DFT results

compound; space group; system; theory; remark; cell volume per atom [Å³/atom]; experimental value
PdCo2; No. 71; under biaxial strain of +3% in the (001) plane; MEAM (force field); -; 12.9; -
AlCuRbN2; No. 115; -; PBE; -; 17.2; -
GeSb2S4; R-3m; -0.5% biaxial strain in the (0001) plane; LDA; -; 20.9; -
manganese(II) titanate-I; -; -; rigid-ion Morse (force field); -; 11.2; volume 10.89 Å³/atom (diffraction)
Al2FeScO6; No. 164; -; PBE; not the ground state; 10.3; -
Pb2BiNbO6; P4/mmm; -; PBEsol; -; 15.0; -
EuIn2Al2; Imm2; -; SevenNet-l3i5 (machine-learned potential); -; 24.9; -
NiCo4Si10; No. 166; under biaxial strain of +1.6% in the (10-10) plane; LDA; -; 12.5; -
GeSiCSn; No. 156; -; LDA; -; 17.7; -
AlP; Pa-3; -; PET-OMat-S (machine-learned potential); -; 19.1; -
CsCl-type GaRu; -; -; revTPSS; -; 13.3; volume 13.64 Å³/atom (diffraction)
ordered Mo0.5W0.5N; No. 25; -; r2SCAN; -; 10.1; -